{"formula": "Sr2RuSnO6", "sg": "C2/m, monoclinic", "case": "uniaxial strain ε = -0.5% along [100]", "xc": "DFT-PBEsol", "net spin moment [Bohr magnetons per atom]": 0.20}
{"formula": "rock salt NbC", "xc": "AM05", "calculated Eg [eV]": 0.00, "lab value": "band gap 0 eV (a metal, no gap)"}
{"formula": "AlN", "sg": "P6_3/mmc, hexagonal", "case": "uniaxial strain ε = +0.75% along [11-20]", "xc": "DFT-PBE", "remark": "doubtful", "conduction-band effective mass [m_0]": 0.43}
{"formula": "calcite-type NiCO3", "xc": "DFT (r2SCAN)", "calculated smallest direct gap [eV]": 3.016}
{"formula": "In2GaAlAs4", "sg": "Pmm2, orthorhombic", "case": "biaxial ε∥ = -1.6%, (100) plane", "xc": "DFT-PBE", "conduction-band effective mass [m_0]": 0.04}
{"formula": "Fe2Pt3MnNi2", "sg": "Pmm2, orthorhombic", "xc": "SCAN", "remark": "not the ground state", "density of states N(E) averaged over approximately EF ± 0.2 eV [states/eV per atom]": 0.499, "spin polarisation near the Fermi level [%]": -37.64, "largest atomic spin magnetic moment [Bohr magnetons]": 3.855}
{"formula": "LiSbSe2", "sg": "Cm", "xc": "DFT (r2SCAN)", "remark": "doubtful: the gap is so narrow that the bands may be inverted", "hole effective mass mh* harmonically averaged over directions [m_0]": 0.078}
{"formula": "Ga4TeSeS2", "sg": "P3m1, trigonal", "case": "biaxial ε∥ = -2.4%, (0001) plane", "xc": "PBEsol0", "calculated smallest direct gap [eV]": 1.616}
{"formula": "PdNi", "sg": "R-3m, rhombohedral", "case": "CuPt-type starting geometry", "xc": "DFT-PBE", "volume [Å^3/atom]": 13.3}
{"formula": "GdCl3", "sg": "P6_3/m, hexagonal", "case": "under uniaxial strain of +2% in the [0001] direction, other dimensions fixed", "xc": "DFT-PBEsol", "average nearest-neighbor distance ⟨dNN⟩ [Å]": 2.814, "shortest bond length from Gd to its first coordination sphere [Å]": 2.814, "longest center-to-vertex distance in the Gd coordination polyhedron [Å]": 2.889}
{"formula": "TiSnSe4", "case": "atomically thin sheet", "xc": "PW91", "remark": "doubtful", "density of states N(E) averaged over approximately EF ± 0.2 eV [states/eV per atom]": 0.212}
{"formula": "La2MnAlO6", "sg": "P4/mmm, tetragonal", "case": "pressurized to 5 GPa", "xc": "DFT (LDA)", "remark": "doubtful", "spin polarisation near the Fermi level [%]": -8.69, "largest atomic spin magnetic moment [Bohr magnetons]": 3.381}
{"formula": "SnSi3", "sg": "Fmm2", "case": "+3.6% shear strain between [100] and [001]", "xc": "GFN1-xTB (tight binding)", "E_strain [meV atom⁻¹]": 2.581, "stress in shear [GPa]": 0.907}
{"formula": "GaSbCl3I3", "sg": "P3", "xc": "PBE+D3(BJ)", "D_calc [g/cc]": 4.270, "average nearest-neighbor distance ⟨dNN⟩ [Å]": 2.599, "lattice parameter a [Å]": 6.962, "unit-cell parameter c [Å]": 6.286, "mean distance d_avg of the 6 nearest atoms from the Ga site [Å]": 2.611}
{"formula": "TiN", "case": "using the ZrN cell parameters", "xc": "revPBE", "calculated Eg [eV]": 0.00, "lab value": "unstrained TiN (phase not stated): band gap 0 eV (metallic, no gap)"}
{"formula": "AgInPBr", "sg": "I212121", "xc": "DFT-PBEsol", "longest center-to-vertex distance in the P coordination polyhedron [Å]": 2.470}